First-principles data

Crystal, Symmetry, System, Functional, Remark, Result, lab value
AgCrO3F, C2/m, "ultrathin sheet, layer count 1", DFT (LDA), -, ionisation energy 7.47 eV, -
Ti2Mo3Si4, P21/c, "indium-on-silicon substitution (next to 4 Mo, 1 Si and 4 Ti), site fraction 1/16", vdW-DF2, -, DOS within ~0.4 eV of EF 0.733 states/eV per atom, -
HfZrCSb, P-3m1, -, r²SCAN+SOC, -, DOS within ~0.2 eV of EF 0.460 states/eV per atom, -
MgTe2, Pnnm, -, DFT (PBEsol), -, theoretical band-gap energy 0.62 eV, -
SrAgBiSe3, P21/m, -, HLE17, -, effective mass of electrons 0.32 m_0, -
Pt5Al, P4/mmm, "(110) facet, slab thickness = 9.8 Å", DFT (r2SCAN), -, DOS within ~0.2 eV of EF 0.957 states/eV per atom, -
gray As, -, "ultrathin sheet, 2L", GW (G0W0@HSE06), -, "theoretical direct gap Eg,dir 2.814 eV", bulk As (Cmce): band gap = 0.29 eV (quoted from a scanning tunnelling study)
Sc6SbAs3S2, P-1, "neutral As-on-Sc antisite (next to 3 As and 3 S), 36-atom cell, from the pure elements", hybrid DFT (HSE06), doubtful: it includes the strain energy of another functional's geometry, E_f 4.30 eV, -
Cu4In3Bi, Pmm2, -, hybrid DFT (HSE06), -, theoretical band-gap energy 0.00 eV, -
In7Sn2, P-31m, "Si substituting for Sn, 1 in 6", hybrid DFT (HSE06), doubtful: it includes the strain energy of another functional's geometry, substitutional energy 1.08 eV, -
anti-K2NiF4-type K4OBr2, -, "(100) facet, slab thickness = 12.8 Å", HSEsol+SOC, doubtful: it includes the strain energy of another functional's geometry, surface energy 0.20 J m⁻², -
hexagonal ZrP, P63/mmc, "Nb substituting for Zr, 1 in 16", v2-sregTM, -, DOS within ~0.4 eV of EF 0.318 states/eV per atom, -